DFT results

formula & space group & system & method & remark & result & measured \\
\hline
RhTa$_5$ & P4/mmm, no. 123 & - & r2SCAN & - & formation enthalpy -0.20 eV per atom & - \\
InGaS2Te & Cc & - & r2SCAN & - & ε$_s$ 10.9 & - \\
NiPt & R-3m & - & LDA & - & average DOS within approximately ±0.2 eV of the Fermi level 1.619 states/eV per atom; average band velocity magnitude at E$_F$ 3.130 10⁵ m/s; spin polarisation in the vicinity of the Fermi level -64.89 %; max. atomic spin moment m$_s$ 0.749 μB & Ni0.5Pt0.5 (alloy, Fm-3m): ordered moment 0.28 μB (for Ni, magnetic diffuse neutron scattering) \\
BaCaCs$_2$Se$_4$Zn & Cm, no. 8 & - & HSE06 & doubtful: it includes the strain energy of another functional's geometry & E$_{mix}$ (ref. Cs$_2$BaZn$_2$Se$_4$ and Cs$_2$BaCa$_2$Se$_4$, both C2/m) 6.546 meV per atom & - \\
bismuth oxytelluride & I4/mmm, no. 139 & ε$_{biax}$ = +1.6% in the (110) plane & PBEsol & - & average volume per atom 20.3 Å³/atom & - \\
ordered Ti$_{0.5}$Zr$_{0.5}$Zn & Fm$\bar{3}$m, no. 225 & - & vdW-DF-cx & doubtful & average band velocity magnitude at E$_F$ 2.725 10⁵ m/s & - \\
ZnMoO4 & P21/c & -1.5% biaxial strain in the (001) plane & HSE06 & - & calculated lowest direct bandgap 5.806 eV & ZnMoO4 (P2/c): optical gap 3.17 eV (at an unstated temperature, by optical absorption, on a powder of microcrystals) \\
AgIIn$_2$S$_3$ & Cm, no. 8 & - & HSE06 & - & formation enthalpy -0.61 eV per atom & - \\
BaO$_9$Si$_4$ & P$\bar{6}$c2, no. 188 & - & r2SCAN & - & average volume per atom 12.3 Å³/atom & - \\
ordered In$_{0.75}$Al$_{0.25}$P$_{0.5}$Sb$_{0.5}$ & Cm, no. 8 & - & r2SCAN & - & formation enthalpy -0.30 eV per atom & - \\
Sn2Ge2S3Se & Cm & - & r2SCAN & doubtful: it relaxed to a cell whose proportions differ from the given one's by over 8% & directional harmonic mean hole mass ⟨1/m$_h$*⟩⁻¹ 0.286 m_e; VRH shear modulus G 17.12 GPa; Young's modulus (Voigt–Reuss–Hill average) 43.35 GPa; VRH Poisson's ratio 0.266; polycrystalline longitudinal sound velocity 3.358 km s⁻¹ & - \\
Cl$_6$Cs$_2$SnSr & Fm$\bar{3}$m, no. 225 & - & PBEsol & - & lowest optical phonon frequency at Γ (imaginary shown as negative) -49.87 cm-1 & - \\
Hf$_2$Na$_2$O$_5$ & C2/m, no. 12 & ε = +1.5% along [100], all other strain components zero & SOGGA & - & calculated lowest direct bandgap 3.487 eV & - \\
Ta$_2$W$_5$ & R$\bar{3}$m, no. 166 & - & optB88-vdW & doubtful: it includes the strain energy of another functional's geometry & formation enthalpy -0.09 eV per atom & - \\
CuNa$_2$O$_2$Rb & Pnnm, no. 58 & - & HSE06 & - & calculated VBM–CBM gap 3.18 eV & - \\
AgCaPt$_4$ & F$\bar{4}$3m, no. 216 & - & MS-B86bl & - & average DOS within approximately ±0.2 eV of the Fermi level 0.543 states/eV per atom & - \\
ZrMo2S8 & P-3m1 & - & rVV10 & - & electron band mass 0.77 m_e & - \\
Ba$_2$Cl$_6$Sr & P$\bar{6}$2m, no. 189 & - & AM05 & - & electron band mass 0.59 m_e & - \\
BaHIS & P6$_3$mc, no. 186 & - & PBEsol & - & formation enthalpy -1.39 eV per atom & - \\
paraelectric barium monoaluminate & - & - & rigid-ion Morse (force field) & - & average volume per atom 14.8 Å³/atom & volume 14.82 Å³/atom (diffraction) \\
ordered Ba$_{0.75}$Sr$_{0.25}$Sn$_2$ & Pmn2$_1$, no. 31 & - & r2SCAN & doubtful: the gap is so narrow that the bands may be inverted & electron band mass 0.26 m_e & - \\
BaO$_6$SbScSr & Cm, no. 8 & - & LDA & - & calculated VBM–CBM gap 3.63 eV & - \\
N$_4$Nb$_2$TiW & Pmm2, no. 25 & - & PET-OMAD-S (machine-learned potential) & without LO-TO splitting & ω$_{max}$(Γ) 672 cm-1 & - \\
Ni4PtAl5 & P4/mmm & - & MACE-MPA-0 (machine-learned potential) & - & average volume per atom 12.5 Å³/atom & - \\
AlAsPY & P3m1, no. 156 & - & r2SCAN & - & electron band mass 0.17 m_e & - \\
PtS$_4$Ti & P$\bar{3}$m1, no. 164 & lattice parameters set to TiPtSe$_4$ values & HSE06+D3(BJ) & - & lowest optical phonon frequency at Γ (imaginary shown as negative) 30.09 cm-1 & - \\
Sb4SSe3Te2 & R3m & - & rVV10 & - & calculated VBM–CBM gap 0.24 eV & - \\
SrSiTeO6 & P-6c2 & on the lattice of BaSiTeO6 & r2SCAN+D3(BJ)-ATM & - & calculated VBM–CBM gap 4.00 eV & - \\
Be4IrGa & F-43m & - & SevenNet-0+D3(BJ) (machine-learned potential) & without LO-TO splitting & ω$_{max}$(Γ) 803 cm-1 & - \\
PbCd3Se2S2 & C2 & +4.5% shear strain between [001] and [010] & HSE06 & - & calculated VBM–CBM gap 2.16 eV & - \\
B$_4$NP$_3$ & Imm2, no. 44 & +3% (010) biaxial strain, out-of-plane dimension fixed & GW (G0W0 from HSE06) & - & calculated VBM–CBM gap 1.16 eV & - \\
4H-silicon carbide & P6$_3$mc, no. 186 & ε$_{biax}$ = -2.4% in the (0001) plane & DD-RSH-CAM & - & calculated lowest direct bandgap 4.562 eV & unstrained SiC (3C, F-43m): smallest direct gap 6.0 eV (298 K) \\